Simulation summary

At the HSE06@PBE level, CuAu-ordered Ga2PAs (P-4m2) shows a calculated band gap of 1.80 eV. In experiments on Ga2PAs (alloy, F-43m), the band gap is 2.0 eV (300 K).
According to HSE03, Cu₂InGaO₄ (P3̄m1) (+0.8% biaxial strain in the (10-10) plane) has a calculated lowest direct band-gap energy E_dir of 2.440 eV.
According to PET-OMat-S (machine-learned potential), Ta₂VC₃ (Immm) (+1.5% biaxial strain in the (100) plane) has an energy relative to the unstrained structure of 8.607 meV/atom and an average in-plane normal stress (+ tensile, − compressive) of 8.430 GPa.
At the PBE level, VRuNiSi (I4̄m2) (at 16 GPa) shows a unit-cell edge length a of 4.163 Å, a unit-cell parameter c of 5.436 Å, a theoretical density of 8.419 g/cm³, a mean distance to the closest neighbouring atom of 2.486 Å and an average distance from the Ru site to its 14 nearest neighbors of 2.650 Å.
According to LDA, B1 ZnO (-2% biaxial strain in the (111) plane) has a cell volume per atom of 9.2 Å³ per atom. In experiments on unstrained ZnO (P63mc), the volume is 11.80 Å³/atom (diffraction).
At the LDA (VWN) level, B20 NiSi (P213) shows a D(E) averaged from about 0.2 eV below to about 0.2 eV above E_F of 0.341 states/eV per atom.
According to rSCAN, Ge4SSe3 (Pm) (+2.4% biaxial strain in the (001) plane) has a m_h* (harmonic average over directions) of 0.526 m_e.
According to r2SCAN, RhCuAl₄ (P4/mmm) (at 5 GPa) has a relative volume change of -4.032 %.
According to r2SCAN, Ge₃Sb₄ (P31c) has a lowest ω_opt(Γ) (< 0 if imaginary) of 25.39 cm^-1.
According to PBE, ZrCoBi (F4̄3m) (+1.5% biaxial strain in the (110) plane) (remark: doubtful) has an average electron effective mass of 1.73 m_e.
According to PBE, Ga3As2Sb (P3m1) has a cell volume per atom of 25.9 Å³ per atom.
According to LDA, WNb₃STe₇ (Pm) (remark: doubtful: it includes the strain energy of another functional's geometry) has a ΔH_f of -0.41 eV/atom.